With r2SCAN+rVV10, we obtain for Cs2TeSe4 (space group Cmcm) a change of the mean refractive index with pressure of 79.44 10⁻³ per GPa, a largest stress-optic coefficient of 260.79 per TPa, a largest acousto-optic figure of merit for longitudinal sound of 1319.7 10⁻¹⁵ s³/kg and a largest Brillouin figure n⁷p²/ρv of 10216 10⁻⁹ m² s/kg.

Calculations on Li10Zr6S17 (space group C2/m) with DFT-r2SCAN yield a density of 3.18 g/cm³, an energy above competing phases of 23 meV/atom and a cohesive energy of 4.75 eV/atom.

With DFT-PBEsol, we obtain for rhombohedral Li$_4$ZnP$_2$ (space group R3m) a share of the other modes' expansion at 300 K that stiffening modes cancel, by PBEsol of 0.0 % and a product of the bulk modulus at 0 K and the squared mean linear expansion at 300 K by PBEsol of 36.6 J/(m³ K²).

Calculations on Y2Ir (space group Pnma) with DFT-r2SCAN yield a calculated band gap of 0.00 eV.

Calculations on Cs4CdP2 (space group R-3m) with DFT-HSE06 yield a calculated band gap of 1.39 eV.

As measured, Ba2PbO4 (I4/mmm) has a band gap of 1.45 eV (powder, diffuse reflectance). With r2SCAN+rVV10, we obtain for Ruddlesden-Popper Ba$_2$PbO$_4$ (space group I4/mmm) a calculated band gap of 1.76 eV.

With r2SCAN+rVV10, we obtain for orthorhombic KLuZnPo$_3$ (space group Cmcm) a formation energy of -0.96 eV per atom.

With r2SCAN+rVV10, we obtain for D022-TiGa$_3$ a formation energy of -0.42 eV per atom.

With DFT-r2SCAN, we obtain for hexagonal LiBaSb (space group P6$_3$/mmc) a density of 4.58 g/cm³, an energy above competing phases of -67 meV/atom and a cohesive energy of 3.20 eV/atom.

With DFT-r2SCAN, we obtain for trigonal NaIn$_3$O$_2$F$_6$ (space group P$\bar{3}$m1) a shear modulus of 28 GPa and a Young's modulus of 70 GPa.

Calculations on tetragonal KZnHF$_2$ (space group P4/mmm) with HSE06+D3 yield a calculated least direct gap of 5.08 eV, a density of 3.85 g/cm³ and an energy above competing phases of 79 meV/atom.

With r2SCAN, for the best-conducting or the mean polarisation, we obtain for SrCu2Ge2 (space group I4/mmm) an energy of the lowest plasmon for the best-conducting or the mean polarisation of 13.86 eV.

With DFT-r2SCAN, we obtain for monoclinic TiRh$_6$Ir$_3$ (space group C2/m) a magnetic moment of 0.00 μB per atom.

With DFT-r2SCAN, we obtain for tetragonal HfZrO$_4$ (space group I$\bar{4}$m2) a largest coupling of a longitudinal thickness vibration of 0.0 %, a largest longitudinal piezoelectric strain coefficient of 1.0 pC/N, a largest longitudinal piezoelectric stress coefficient of 0.05 C/m², a largest transverse coefficient e31,f of a clamped film of 0.09 C/m², a largest longitudinal piezoelectric voltage coefficient of 7.8 mV m/N and a largest harvesting figure e31,f²/ε of 0.1 GPa.

With DFT-r2SCAN, we obtain for orthorhombic LaLuS$_3$ (space group Pnma) a mean lattice thermal conductivity with one isotope of each element at 300 K by the Boltzmann equation in r2SCAN of 1.91 W/(m K) and a share of the heat-carrying phonons' scattering that is by four-phonon collisions at 300 K by the Boltzmann equation in r2SCAN of 14 %.

With DFT-PBEsol, we obtain for CaPd6Pb (space group Fm-3m) a phonon-limited resistivity at 300 K along the best direction of 25.15 μΩ cm, a ratio of the highest to the lowest resistivity by direction of 1.00, a phonon-limited resistivity at 77 K by Ziman's formula of 4.96 μΩ cm, a rise of the phonon-limited resistivity with temperature at 300 K of 0.35 % per K, a Drude lifetime of the electrons at 300 K of 17.4 fs and a plasma energy in PBEsol of 3.34 eV.

Calculations on orthorhombic TiRuH$_3$ (space group Cmcm) with DFT-r2SCAN yield a formation energy of -0.29 eV per atom.

With a fit to the RPA's screening (on r2SCAN's bands), we obtain for tetragonal CdZn(SeCN)$_4$ (space group I$\bar{4}$) an inverse range of the screening of 1.19 Å⁻¹.

Calculations on ScTaS4 (space group P2/c) with r2SCAN+rVV10 yield a static dielectric constant of 38.5.

Calculations on Li10Sc3TeI17 (space group I-4c2) with DFT-r2SCAN yield a magnetic moment of 0.00 μB per atom.

With Boltzmann equation in r2SCAN, we obtain for tetragonal Be$_3$Pt$_2$Se$_5$ (space group I$\bar{4}$m2) (temperature: 300) a mean lattice thermal conductivity at 300 K by the Boltzmann equation in r2SCAN of 28.55 W/(m K).

With DFT-r2SCAN, we obtain for tetragonal Li$_2$YRh$_2$ (space group I4/mmm) a volume of 16.6 Å³ per atom.

With DFT-r2SCAN, we obtain for tetragonal Nb$_3$Bi$_2$ (space group I4/mmm) a calculated band gap of 0.00 eV.

With r2SCAN, of the electrons alone, at long wavelengths, we obtain for rhombohedral LiBiS$_2$ (space group R$\bar{3}$m) a refractive index of 2.943 and a birefringence of 0.568.